Computed values

At the r²SCAN level, Cs2PtSb2 (Cmcm, no. 63) shows an enthalpy of formation of -0.63 eV/atom.
According to GGA-PBEsol, Hg3Mg2O6Zn (C2/m, no. 12) has a cell volume per atom of 13.3 Å^3/atom.
According to r²SCAN, tantalum phosphide (I41md, no. 109) (under uniaxial strain of +0.8% in the [110] direction) has a cell volume per atom of 15.8 Å^3/atom.
At the HSE06+D3(BJ) level, MoSSe (P3m1, no. 156) (remark: doubtful: it includes the strain energy of another functional's geometry) shows an enthalpy of formation of -0.88 eV/atom.
At the HSE06 level, Ba2GaNbO6 (P4/mmm, no. 123) (under uniaxial strain of -1.6% in the [100] direction) (remark: doubtful) shows a reciprocal of the direction-averaged inverse hole effective mass of 1.424 m_e.
According to LDA, boron selenide (P3121, no. 152) has a me* of 1.17 m_e.
According to r²SCAN+rVV10, ReS4Sn (C2/m, no. 12) (at a pressure of 4 GPa) has a net spin moment of 0.14 μ_B/atom.
Experimentally, CaAuGa (Pnma) has a = 7.282, b = 4.542, c = 7.733 Å (diffraction, on the paper's own axes). At the r²SCAN level, CaAuGa (Pnma) shows a unit-cell parameter a of 7.307 Å, a lattice parameter b of 4.544 Å, a lattice constant c of 7.673 Å, a mass density of 7.997 g/cc, a mean nearest-neighbour (NN) spacing of 2.786 Å and a shortest bond length from Ca to its first coordination sphere of 3.085 Å.
At the r²SCAN level, IrMoNi (P21/m, no. 11) (-1.5% isotropic strain within the (001) plane) shows a unit-cell parameter a of 4.542 Å, a lattice parameter b of 4.247 Å, a lattice constant c of 4.683 Å, a mass density of 14.55 g/cc, a mean nearest-neighbour (NN) spacing of 2.566 Å and a shortest bond length from Ni to its first coordination sphere of 2.559 Å.
At the r²SCAN level, ClCsF2 (P63/mmc, no. 194) shows a cell volume per atom of 29.5 Å^3/atom.
According to AM05, Cu7Zn (Fm-3m, no. 225) has an enthalpy of formation of -0.05 eV/atom.
According to r²SCAN, BiInSn (Pnma, no. 62) (+0.5% isotropic strain within the (010) plane) has a longest Bi bond length in the first coordination shell of 3.923 Å.
In experiments on unstrained SnTe (cubic, Fm-3m), the bulk modulus is 45.7 GPa (single crystal, 80 K, from single-crystal elastic constants). According to GGA-PBEsol, tin telluride (P63/mmc, no. 194) (lattice fixed to that of PbTe) has a bulk modulus B0 of 32 GPa.
At the r²SCAN level, InScSe2 (C2/m) shows an average Sc-site bond length (4 nearest neighbors) of 2.727 Å.
At the AM05 level, Ta3Zr (Fm-3m, no. 225) shows a cell volume per atom of 18.6 Å^3/atom.
At the GGA-PBEsol level, Ga2AlSb3 (Cm) (remark: doubtful: the gap is so narrow that the bands may be inverted) shows a me* of 0.02 m_e.